Simulation summary

formula, space group, system, expt., method, remark, result
rhombohedral LiCdAs, "R-3m, rhombohedral", -, -, DFT-HSE06, doubtful: it includes the strain energy of another functional's geometry, formation enthalpy -0.40 eV per atom
1T-TiSe2, -, -, -, PBEsol+DMFT, -, highest long-lived on-site d-electron moment in the paramagnetic (PM) phase 0.053 Bohr magnetons; highest instantaneous on-site magnetic moment of the d electrons 1.470 Bohr magnetons; quasiparticle mass enhancement factor m*/mb 1.096
hexagonal ScPt2Al3, "P6/mmm, hexagonal", -, -, DFT-PBEsol, without LO-TO splitting, highest phonon wavenumber at q = 0 (without LO–TO splitting) 522 1/cm
SrCaCdAsSb, Cmc21, -1% uniaxial strain along [100], -, DFT-HSE06, -, lowest Γ-point phonon frequency excluding acoustic modes (imaginary reported as negative) 51.96 1/cm
cubic NbFeCoSi, "F-43m, cubic", -, -, optB88-vdW, -, density of electronic states g(E) within roughly 0.2 eV on either side of the Fermi level 0.324 states/eV per atom; ⟨vF⟩ 2.482 10⁵ m/s; spin polarization P close to the Fermi level 89.68 %; largest local magnetic moment (spin contribution) 1.083 Bohr magnetons
monoclinic PbCl4, "C2/c, monoclinic", under 1.5 GPa pressure, -, rVV10, -, lowest Γ-point phonon frequency excluding acoustic modes (imaginary reported as negative) 35.42 1/cm
tetragonal MgY2Au, "P4/mmm, tetragonal", -, -, DFT-PBEsol, without LO-TO splitting, highest phonon wavenumber at q = 0 (without LO–TO splitting) 228 1/cm
rhombohedral Zn7S4Se3, "R3m, rhombohedral", -, -, PET-OMat-S (machine-learned potential), -, bulk elastic modulus 62 GPa
AlB2-type ScB2, "P6/mmm, hexagonal", -, volume = 10.08 Å³/atom (diffraction), mBEEF, -, volume per atom 10.0 Å³ per atom
trigonal FrRbAg2Te2, "P-3m1, trigonal", under +2.25% shear between [11-20] and [1-100], -, DFT-r2SCAN, -, E_strain 1.001 meV per atom; tangential stress 0.388 GPa
orthorhombic Zn2SbTe, "Amm2, orthorhombic", -, -, DFT-HSE06, -, formation enthalpy -0.08 eV per atom
tetragonal Mg2ZnO3, "I4/mmm, tetragonal", -1.6% [001] uniaxial strain, -, TM, -, E_strain 2.061 meV per atom; uniaxial normal stress (compression negative) -4.282 GPa
rhombohedral InB4NAs4, "R3m, rhombohedral", -, -, PET-MAD-S 1.6 (machine-learned potential), -, C44 67.58 GPa; polycrystalline Poisson's ratio ν (Hill average) 0.209; aggregate compressional wave velocity VP 6.660 km s⁻¹; polycrystalline transverse sound velocity 4.038 km s⁻¹; θD from the mean sound velocity 549.5 K
pseudocubic Si3P4, "P-43m, cubic", ε_biax = -1.5% in the (110) plane, -, MACE-MPA-0+D3(BJ) (machine-learned potential), -, volume per atom 17.9 Å³ per atom
NiAu2Ag, Cm, -, -, HISS, "doubtful: a missing or small moment may come from starting with too little spin, or none", density of electronic states g(E) within roughly 0.4 eV on either side of the Fermi level 0.316 states/eV per atom
tetragonal Li2CuPS4, "I-4, tetragonal", -, -, optB88-vdW, -, me* 1.28 mₑ